Simulation summary

## Ti₂HfBa₃O₉ [#164]
WC results
computed minimum direct band gap: 2.305 eV

## zinc-blende SnC
SCAN results
hole effective mass (harmonic mean over directions): 0.177 m0

## ZrGeSi2O8 [C2/m], at 6 GPa
AM05 results
electron band mass: 1.02 m0

## YMgKN₂ [#115]
HSE06@PBE results
computed minimum direct band gap: 2.613 eV

## InGa2Al3N6 [Cm]
PET-OMAD-S (machine-learned potential) results
volume: 12 Å³/atom

## Ga₃InO₆ [#8], +1.5% biaxial strain in the (001) plane, other dimensions held
GFN1-xTB (tight binding) results
total energy per atom referenced to zero strain: 4.404 meV atom⁻¹
half-trace of the in-plane stress tensor (compression negative): 3.830 GPa

## NiCo₃Si₈ [#166], -1% biaxial strain in the (0001) plane
GFN1-xTB (tight binding) results
total energy per atom referenced to zero strain: 1.925 meV atom⁻¹
half-trace of the in-plane stress tensor (compression negative): -2.236 GPa

## sellaite (MgF₂)
PBEsol+D3(BJ)-ATM results
remark: without LO-TO splitting
top zone-centre optical mode: 511 1/cm
experiment: highest zone-centre phonon = 515 cm⁻¹ (polarized Raman scattering at room temperature)

## SnGaYMgN₄ [#6]
r²SCAN results
wavenumber of the lowest-lying optical phonon at the Brillouin zone centre (negative if imaginary): 102.4 1/cm

## InBiSe₂Te, two-dimensional (2D) nanosheet, +1% biaxial strain in its plane
GGA-PBE results
remark: doubtful
ionization energy: 5.5 eV

## Ni₇PtGe₂Si₆ [#6], +1.2% biaxial strain in the (010) plane
GGA-PBEsol results
density of states N(E) averaged over approximately EF ± 0.4 eV: 0.300 states/eV per atom
total energy per atom referenced to zero strain: 2.161 meV atom⁻¹
half-trace of the in-plane stress tensor (compression negative): 2.372 GPa

## Ni₁₁V₆B₄C [#12]
GGA-PBE results
magnetic moment: 0.0 μB per atom

## moissanite-6H (SiC), started as P63mc (form 2)
GGA-PBEsol results
computed minimum direct band gap: 3.025 eV
experiment: SiC (3C, F-43m): smallest direct gap = 6.0 eV (298 K)

## InN
GGA-PBE results
a-axis lattice constant: 3.584 angstrom
unit-cell parameter c: 5.795 angstrom
calculated density: 6.638 g cm⁻³
avg. NN distance rNN: 2.185 angstrom
minimum In–neighbor distance d_min: 2.185 angstrom
experiment: a = 3.544 Å (wurtzite, 300 K), density = 6.81 g/cm³ (298 K)

## Sn₂SeTe [#166], on the lattice of Pb2SeTe
revPBE results
remark: doubtful: the gap is so narrow that the bands may be crossed or inverted
computed band gap: 0.0 eV

## Co₂Ru₂TiTa [#44]
TPSS results
density of states N(E) averaged over approximately EF ± 0.2 eV: 1.224 states/eV per atom

## MoW₃Se₆Te₂ [#25]
GGA-PBEsol results
remark: doubtful
hole effective mass (harmonic mean over directions): 0.576 m0

## TiZrHfN₃ [#156], -0.5% uniaxial strain along [0001]
SevenNet-l3i5 (machine-learned potential) results
volume: 11 Å³/atom

## ZrTaNb2N4 [Pmm2]
SevenNet-l3i5 (machine-learned potential) results
VRH shear modulus G: 145.5 GPa
aggregate Young's modulus Y (VRH): 374.4 GPa

## SnSSe [P3m1]
HSE03 results
computed band gap: 1.0 eV
experiment: SnSSe (alloy, P-3m1): band gap = 1.59 eV (nanostructure, diffuse reflectance)

## KYTi2O6 [P4/mmm]
MACE-MPA-0 (machine-learned potential) results
volume: 12 Å³/atom

## RePt₂SnS₈ [#8]
HSE results
magnetic moment: 0.2 μB per atom

## GePbCSn [#115], -1.6% biaxial strain in the (001) plane
GGA-PBE results
volume: 24 Å³/atom

## CaCO₃ [#62], +0.8% biaxial strain in the (001) plane
LDA results
remark: doubtful
hole effective mass (harmonic mean over directions): 2.593 m0